According to DFT (LDA), gray As (No. 166) (uniaxial strain ∥ [11-20]: +4.5%) has a total energy per atom referenced to zero strain of 14.68 meV/atom and a uniaxial normal stress (compression negative) of 5.019 GPa.

As measured, NbSe2 (P63/mmc) has a volume of 21.44 Å³/atom (diffraction). According to vdW-DF3-opt2, 2H-NbSe2 (P63/mmc) (remark: doubtful: a label or description may not fit the structure that was computed) has an average volume per atom of 22.0 Å3/atom.